First-principles data

SrPt3Al2 in P6/mmm | r2SCAN, at 300 K with vibrations | phonon-corrected volume V at room temperature from the r2SCAN meta-GGA 18.43 Å³/atom; vs measured: volume 18.02 Å³/atom (293 K, diffraction)
YPtIn in P-62m | r2SCAN, at 300 K with vibrations | phonon-corrected volume V at room temperature from the r2SCAN meta-GGA 21.92 Å³/atom
β-Ca$_{3}$N$_{2}$ | r2SCAN, at 300 K with vibrations | phonon-corrected volume V at room temperature from the r2SCAN meta-GGA 18.32 Å³/atom
Tb-Rh-Bi compound TbRhBi in P6$_{3}$mc | r2SCAN, at 300 K with vibrations | phonon-corrected volume V at room temperature from the r2SCAN meta-GGA 23.22 Å³/atom
Ag$_{2}$Te (silver telluride) in P2$_{1}$2$_{1}$2$_{1}$ | r2SCAN+rVV10, at 300 K with vibrations | phonon-corrected volume V at room temperature from the r2SCAN meta-GGA 23.11 Å³/atom; vs measured: Ag2Te (P21/c): volume 22.58 Å³/atom (295 K, diffraction)
Y6Bi2Se5S7 in Pm | r2SCAN+D4, at 300 K with vibrations | phonon-corrected volume V at room temperature from the r2SCAN meta-GGA 28.38 Å³/atom
Li$_{2}$BeF$_{4}$ (lithium beryllium fluoride) in Fd$\bar{3}$m | r2SCAN+rVV10, at 300 K with vibrations | phonon-corrected volume V at room temperature from the r2SCAN meta-GGA 8.38 Å³/atom; vs measured: Li2BeF4 (R-3): volume 10.82 Å³/atom (diffraction)
YSeF in P4$_{2}$/mmc | r2SCAN, at 300 K with vibrations | phonon-corrected volume V at room temperature from the r2SCAN meta-GGA 23.84 Å³/atom; vs measured: YSeF (Pnma): volume 21.28 Å³/atom (diffraction)
wolframite InTaO$_{4}$ | r2SCAN, at 300 K with vibrations | phonon-corrected volume V at room temperature from the r2SCAN meta-GGA 12.18 Å³/atom; vs measured: volume 11.98 Å³/atom (diffraction)
CaLaAu2Ge2 in P-3m1 | r2SCAN, at 300 K with vibrations | phonon-corrected volume V at room temperature from the r2SCAN meta-GGA 23.46 Å³/atom
Sc-Ni-Sn compound Sc$_{2}$Ni$_{2}$Sn in P4/mbm | r2SCAN, at 300 K with vibrations | phonon-corrected volume V at room temperature from the r2SCAN meta-GGA 17.05 Å³/atom; vs measured: volume 17.00 Å³/atom (diffraction)